Compound	Space group	Case	Functional	Remark	Result	measured
Al1 F6 Rh1	No. 148	at 600 K	r²SCAN	-	phononic part of the thermal conductivity 9.0 W/m·K; κ_L (isotopically pure) 9.0 W/m·K; κ_L at 100 nm grain size 6.9 W/m·K; lattice contribution to the thermal diffusivity 2.6 mm²/s; isochoric heat capacity Cv 3.47 MJ/(m³ K); heat-capacity-weighted anharmonic phonon linewidth as a percentage of frequency 2.8	-
NiGa2Cl8	C2/c	-	r²SCAN+U+rVV10	-	averaged Ni self-IFC 112 N/m; averaged Ga self-IFC 236 N/m; averaged Cl self-IFC 101 N/m	-
Au3 La3 Sb4	No. 220	-	r²SCAN and r²SCAN+rVV10	signs depend on the cell's orientation	ionic contribution to the clamped EO tensor element r41 -0.10 pm/V	-
Al2 Ge1 O4	No. 40	-	r²SCAN	-	E_hull 139 meV atom⁻¹; E_coh 5.82 eV atom⁻¹; ρ_calc 3.29 g cm⁻³	-
Ca1 Cu1 O3 Sr1	No. 12	at 600 K	r²SCAN	-	wavenumber below which vibrational modes carry 50% of the heat current 79 cm⁻¹; wavenumber below which vibrational modes carry 90% of the heat current 253 cm⁻¹	-
SnBSe3	P1	-	r²SCAN+rVV10	-	phonon free energy at 50 K 40 meV atom⁻¹; phonon free energy at 100 K 35 meV atom⁻¹; phonon free energy at 200 K 15 meV atom⁻¹; phonon free energy at 298 K -15 meV atom⁻¹; phonon free energy at 600 K -148 meV atom⁻¹; phonon free energy at 1000 K -383 meV atom⁻¹	-
rhombohedral NiSe	-	-	r²SCAN	-	average volume per atom 16 Å^3/atom	NiSe (P63/mmc): volume 15.55 Å³/atom (diffraction)
vacancy-ordered double perovskite Rb₂TeBr₆	-	electrons	r²SCAN + spin-orbit coupling	-	S (600 K, doping 1e+18 cm⁻³) -594 uV/K; S (600 K, doping 1e+19 cm⁻³) -397 uV/K; S (600 K, doping 1e+20 cm⁻³) -208 uV/K; S (600 K, doping 1e+21 cm⁻³) -60 uV/K	-